DFT results

compound & space group & case & theory & remark & result & measured \\
\hline
Hf2V2C3N & Pmmm, no. 47 & at the lattice parameters of Hf2Ta2C3N & r²SCAN & - & density of states within about 0.2 eV of the Fermi level 0.402 states/eV per atom & - \\
RbCdF2Br & P4mm, no. 99 & - & r²SCAN & - & lattice constant a 4.246 Å; lattice constant c 6.763 Å; density 4.300 g/cm³; mean distance to the nearest neighbour 2.418 Å; mean distance from Br to its nearest neighbour 2.591 Å & - \\
TeO2 & C2 & at 3 GPa & PBEsol & - & theoretical smallest direct gap 2.679 eV & TeO2 (alpha-TeO2 (paratellurite), P41212) at ambient pressure: smallest direct gap 3.79 eV (powder, diffuse reflectance spectroscopy) \\
CrCuTe4 & P2/m, no. 10 & ε_biax = +3% in the (100) plane & HSEsol & - & density of states within about 0.2 eV of the Fermi level 0.196 states/eV per atom; spin polarisation near the Fermi level 37.10 %; largest spin moment on one atom 3.415 μB; energy relative to the unstrained cell 12.53 meV/atom; mean in-plane stress, positive in tension 2.507 GPa & - \\
WInO4 & P2_1/c, no. 14 & - & PBEsol & - & elastic Debye temperature 444.9 K & - \\
Cu2GeTe3 & Imm2, no. 44 & - & TPSS & doubtful: it includes the strain energy of another functional's geometry & formation energy -0.02 eV per atom & Cu2GeTe3 (phase not stated): formation enthalpy -92 kJ/mol (298 K, EMF) \\
Pd2Tl3 & P-3m1, no. 164 & -2.4% equibiaxial strain in (10-10), other strain components zero & HSE06 & - & density of states within about 0.2 eV of the Fermi level 0.227 states/eV per atom; energy relative to the unstrained cell 14.33 meV/atom; mean in-plane stress, positive in tension -4.661 GPa & - \\
Rh2ZnGe & P4/mmm & - & PBEsol & - & elastic Debye temperature 326.2 K & - \\